Simulation summary

Within DFT (LDA), substitutional mercury on the aluminum site in ordered Sc0.6In0.2Al0.2N [R3m, No. 160] (1-in-4 replacement) is found to have a lattice constant a of 3.159 Å, a lattice constant c of 37.91 Å, a mean distance from the doped site to its 6 nearest neighbours of 2.301 Å and a change in volume per atom of 2.490 %.

Within DFT (LDA), Cl substituting for Te (site 1 of 8) in Ti2WMoTe8 [P3m1] (1 in 24) is found to have a density of states within about 0.4 eV of the Fermi level of 0.436 states/eV per atom.

A two-dimensional structure of BiSb3Se3Te3 [Pm, No. 6] (N = 3 layers) was studied in r²SCAN+D3(BJ) (remark: doubtful: it includes the strain energy of another functional's geometry), where its cleavage energy equals 0.32 J/m2.

Within DFT (PBE), Ti3AlN4 [P3m1, No. 156] is found to have a computed band gap of 0.00 eV.

A sheet of O1-CoO2 [P-3m1] (2 layers) was studied in r²SCAN+D3(BJ), where its net moment equals 0.33 μB/atom.

YScGeSiO7 [P1, No. 1] was studied in SevenNet-0+D3(BJ) (machine-learned potential), where its bulk modulus equals 127 GPa.

Within HSE06@PBE, a two-dimensional structure of 3R-moly disulfide [R3m, No. 160] (number of layers: 1) (remark: doubtful: the step to a band edge, which was taken from another method's bands, may not hold here) is found to have an ionization energy of 6.11 eV. In the lab, MoS2 (2H monolayer, P63/mmc) shows an ionisation energy of 6.02 eV (monolayer, UPS).

Within LAK, a two-dimensional structure of indium(II) telluride [R3m, No. 160] (N = 3 layers) (remark: doubtful) is found to have an ionization energy of 4.93 eV.

The (11-20) surface of ScInO3 [R3c] (10.7 Å film) was studied in DFT (LDA), where its ionization energy equals 6.84 eV.

Within DFT (PBE), MgInAlO4 (11-20) [R3m, No. 160] (6.6 Å thick film) is found to have a surface energy of 1.11 J/m2.

Within RPBE, GeCSi10 [Cm, No. 8] is found to have a density of states within about 0.4 eV of the Fermi level of 0.061 states/eV per atom.

Within HSE06@PBE, a film, in (0001) orientation, of silicon(IV) oxide (thickness ≈ 13 Å, Se substituted for the outermost O) is found to have an ionization energy of 7.17 eV.

ordered TiNCl0.5Br0.5 [Pmm2, No. 25] was studied in PBE+D3(BJ), where its lattice constant a equals 3.298 Å, its lattice constant b equals 3.929 Å, its lattice constant c equals 8.006 Å, its density equals 3.828 g/cm³, its mean distance to the nearest neighbour equals 2.174 Å and its mean spacing of the layers equals 8.006 Å.

MgO [Fm-3m] was studied in DFT (PBEsol), where its volume equals 9.4 Å³/atom. Experiment gives it a volume of 9.33 Å³/atom (298 K, diffraction).

Within DFT (PBEsol), NaScZn4N4 (100) [P2/m, No. 10] (17.3 Å thick film) is found to have an ionization energy of 3.80 eV.

The (100) surface of AgCu2AuSn2 [I4mm] (6.2 Å film) was studied in DFT (PBEsol), where its work function equals 4.43 eV.